Computed values

V2O5 in P-1, no. 2 by TPSSh → calculated max. energy gap near EF 2.696 eV, calculated energy gap between occupied and unoccupied states 2.696 eV; vs measured: V2O5 (orthorhombic layered (Pmmn)): optical gap 2.3 eV (single crystal, 300 K, transmission EELS)
HfTiSi2O8 in Pm, Er substituting for Hf, 1 in 4 by r²SCAN (remark: doubtful) → calculated max. energy gap near EF 2.410 eV